When a gallium atom occupying a germanium lattice site (site 1 of 3) in GeSi2 (#8) (6.25% Ga) is calculated with r²SCAN, the computed widest gap near the Fermi level is 0.678 eV and the computed gap between filled and empty levels is 0.000 eV. Experiment gives GaAl2N3 (alloy, P63mc) a band gap of 4.87 eV (film, optical transmittance and reflectance). We ran HSE on a magnesium atom occupying a gallium lattice site in GaAl2N3 (#36) (1 in 4) (remark: doubtful: the run may have ended in a false, metastable or unconverged electronic or spin state) and found that its computed widest gap near the Fermi level is 4.265 eV, its net spin moment of the cell is 0.000 μB and its largest spin moment on one atom is 0.000 μB. When a tellurium atom occupying an arsenic lattice site (site 2 of 3) in ordered AlP0.5As0.5 (#6) (1 in 12) is calculated with LDA, the computed widest gap near the Fermi level is 1.212 eV and the computed gap between filled and empty levels is 0.000 eV. We ran GGA-PBE on a neutral native lithium interstitial in LiC (#71) (under -1% of biaxial strain in the (001) plane, 64-atom cell) and found that its computed widest gap near the Fermi level is 3.138 eV and its computed gap between filled and empty levels is 0.000 eV. We ran r²SCAN on Sr substituting for K in KCrS2 (R-3m) (25% Sr) and found that its computed widest gap near the Fermi level is 1.348 eV and its computed gap between filled and empty levels is 0.000 eV. When a neutral gallium-on-aluminum antisite defect in Al2GaP2As (#44) (30-atom cell) is calculated with HSE06@PBE, the computed widest gap near the Fermi level is 2.096 eV and the computed gap between filled and empty levels is 2.096 eV. We ran HSE on Cu substituting for Hg in HgZnSeTe (R3m) (1 in 7) and found that its computed widest gap near the Fermi level is 0.353 eV, its net spin moment of the cell is 1.004 μB and its largest spin moment on one atom is 0.137 μB. When a gallium atom occupying a zinc lattice site (next to 4 S) in ordered ZnS0.8Se0.2 (#82) (1 in 15) is calculated with vdW-DF-cx, the computed widest gap near the Fermi level is 1.525 eV and the computed gap between filled and empty levels is 0.000 eV. When a nitrogen atom occupying a carbon lattice site (next to 4 Si) in HfSi4C5 (#82) (1 in 20) is calculated with GGA-PBE, the computed widest gap near the Fermi level is 1.707 eV and the computed gap between filled and empty levels is 0.000 eV. We ran AM05 on a gallium atom occupying a silicon lattice site (site 2 of 3) in ordered Sn0.4Si0.6C (#160) (1 in 9) and found that its computed widest gap near the Fermi level is 1.036 eV and its computed gap between filled and empty levels is 0.000 eV. As measured, Zn2SiO4 (willemite, R-3) has a band gap of 5.4 eV. We ran PBE+D2 on Zn2SiO4-II and found that its computed widest gap near the Fermi level is 2.676 eV and its computed gap between filled and empty levels is 2.676 eV. When a neutral indium-on-aluminum antisite defect (site 2 of 2) in InAl2Sb3 (#156) (24-atom cell) is calculated with GGA-PBE, the computed widest gap near the Fermi level is 0.421 eV and the computed gap between filled and empty levels is 0.421 eV.